First-principles data

* orthorhombic-II HfO$_2$: PBE0@PBE computed E$_{gap}$ 5.86 eV [measured: HfO2 (monoclinic, P21/c): band gap = 5.8 eV]
* RuNiAl$_2$ (P4/mmm, No. 123), (001)-plane biaxial strain: +3%: r²SCAN computed E$_{gap}$ 0.00 eV
* Cs2PtCl3F3 (Fmm2): LDA computed E$_{gap}$ 1.88 eV
* InGa3Se4 (Cm), +1.5% uniaxial strain along [100]: PBE+D3(BJ) computed E$_{gap}$ 0.69 eV
* HfTiO$_4$ (Pmmn, No. 59), lattice parameters set to HfZrO$_4$ values: LDA computed E$_{gap}$ 1.87 eV [measured: HfTiO4 (orthorhombic, Pbcn): optical gap = 3.42 eV (nanostructure, nanocrystalline sputtered film, allowed indirect transition, optical transmission)]
* BaSnTi$_2$O$_6$ (Amm2, No. 38): B3LYP computed E$_{gap}$ 2.70 eV
* ilmenite CdTiO3 (R-3): HSEsol computed E$_{gap}$ 4.45 eV [measured: CdTiO3 (R-3): band gap = 3.98 eV (film, 125.07 nm, UV-Vis transmission)]
* BaSrZrHfO6 (Pmmm), at 7.5 GPa: GGA-PBEsol computed E$_{gap}$ 3.42 eV
* wurtzite CdS: GGA-PBEsol computed E$_{gap}$ 1.08 eV [measured: band gap = 2.5 eV]
* In$_2$O$_2$ClBr (Pmm2, No. 25), [100]–[001] shear strain: +1.5%: PBE+D3(BJ) computed E$_{gap}$ 2.09 eV
* PtNiCu$_2$ (C2/m, No. 12), at 4.5 GPa: WC computed E$_{gap}$ 0.00 eV
* SrCeO$_3$ (P3m1, No. 156): HSE computed E$_{gap}$ 3.48 eV